Simulation summary

At the r2SCAN level, TiZrSrBaO$_{6}$ in Pmm2 (2/2 superlattice) (remark: doubtful) shows an electron effective mass of 2.06 m_e. According to PBE, cubic strontium stannate in Pm-3m has an electron effective mass of 0.19 m_e. At the mBJ level, AlBNP in P3m1 shows an electron effective mass of 0.31 m_e. According to LDA, rock-salt NaCl in Fm-3m has an electron effective mass of 0.38 m_e. At the r2SCAN level, Ba$_{2}$AsPBr$_{2}$ in P1 (1/1 superlattice) (remark: doubtful: the gap is so narrow that the bands may be inverted) shows an electron effective mass of 0.21 m_e. According to LDA, Sn2Ge2SSe2Te in Pm (2 + 2 superlattice) (remark: doubtful: the gap is so narrow that the bands may be inverted) has an electron effective mass of 0.32 m_e. According to PBE+D3(BJ), Mo2TeSSe2 in No. 160 ((1+1) SL) has an electron effective mass of 0.69 m_e. According to mBJ, cubic LaAlO$_{3}$ in Pm-3m (remark: doubtful) has an electron effective mass of 8.36 m_e. According to PBE, NbTaLiNaO$_{6}$ in R3 (1/1 superlattice) (remark: doubtful: the result may have an error that comes from the set-up or the analysis) has an electron effective mass of 1.20 m_e. At the MS2 level, SnCsBr$_{2}$Cl in P4/mmm shows an electron effective mass of 0.12 m_e. At the r2SCAN level, K2TeCl6 in Fm-3m shows an electron effective mass of 0.55 m_e. At the PBE level, cubic strontium titanium oxide in Pm-3m shows an electron effective mass of 0.56 m_e. Experiment gives SrTiO3 (Pm-3m) an electron mass of 1.5 mₑ (a cyclotron mass, at a low temperature, by quantum oscillations, on electron-doped single crystals). According to PBEsol, beta-gallium(III) nitride has an electron effective mass of 0.16 m_e. When it is measured, the electron mass is 0.15 m_e (zincblende, band edge). At the PBE level, MgZnS$_{2}$ (magnesium zinc sulfide) in P3m1 shows an electron effective mass of 0.21 m_e. At the PBEsol level, wurtzite AlAs in P63mc shows an electron effective mass of 0.30 m_e. As measured, AlAs (zincblende, F-43m) has an electron mass of 0.35 m_e (300 K). At the PBEsol level, Al2PAs in R3m shows an electron effective mass of 0.31 m_e. At the LDA level, Ag$_{2}$AlInTe$_{4}$ (silver aluminum indium telluride) in I-4 (1/1 superlattice) shows an electron effective mass of 0.06 m_e. At the PBE level, GaAlIn2As2P2 in Pmm2 ((1+1) SL) shows an electron effective mass of 0.07 m_e. According to PBEsol, HfZrTi$_{2}$O$_{8}$ (hafnium zirconium titanium oxide) in P2$_{1}$ (2/2 superlattice) (remark: doubtful) has an electron effective mass of 3.44 m_e. At the PBEsol level, CdAlGaS$_{4}$ (cadmium aluminum gallium sulfide) in I-4 (1/1 superlattice) shows an electron effective mass of 0.22 m_e. At the PBE+D3(BJ) level, tungsten sulfoselenide (WSeS) in P-3m1 (2/2 superlattice) shows an electron effective mass of 0.50 m_e. At the PBEsol level, TaBiPbSrO$_{6}$ in Amm2 (2/2 superlattice) shows an electron effective mass of 0.61 m_e. According to PBE, Li4TeSeO6 in P1 (1 + 1 superlattice) has an electron effective mass of 1.10 m_e. According to PBEsol, BaPbHf$_{2}$O$_{6}$ (barium lead hafnium oxide) in P4/mmm (remark: doubtful) has an electron effective mass of 0.84 m_e. According to MS2, Al3Ga3P4As2 in Cm (2 + 2 superlattice) has an electron effective mass of 0.35 m_e. According to PBEsol, LiTaS$_{3}$ (lithium tantalum sulfide) in R3c (remark: doubtful) has an electron effective mass of 0.26 m_e. At the LDA level, Al$_{2}$Ga$_{2}$AsP$_{2}$Sb in Pm (remark: doubtful: the gap is so narrow that the bands may be inverted) shows an electron effective mass of 0.15 m_e. According to revPBE, InGaAlAs3 in Pc (2 + 2 superlattice) has an electron effective mass of 0.04 m_e. According to PBEsol, CsKPtC$_{2}$ (cesium potassium platinum carbide) in P2/c (2/2 superlattice) has an electron effective mass of 0.32 m_e. At the revPBE level, NbTaSrLi$_{2}$O$_{7}$ in P4/mmm (2/2 superlattice) shows an electron effective mass of 0.41 m_e. At the PBE level, cubic SrZrO3 in Pm-3m shows an electron effective mass of 0.49 m_e. According to PBEsol, chalcopyrite silver gallium diselenide in I-42d (remark: doubtful: the gap is so narrow that the bands may be inverted) has an electron effective mass of 0.04 m_e.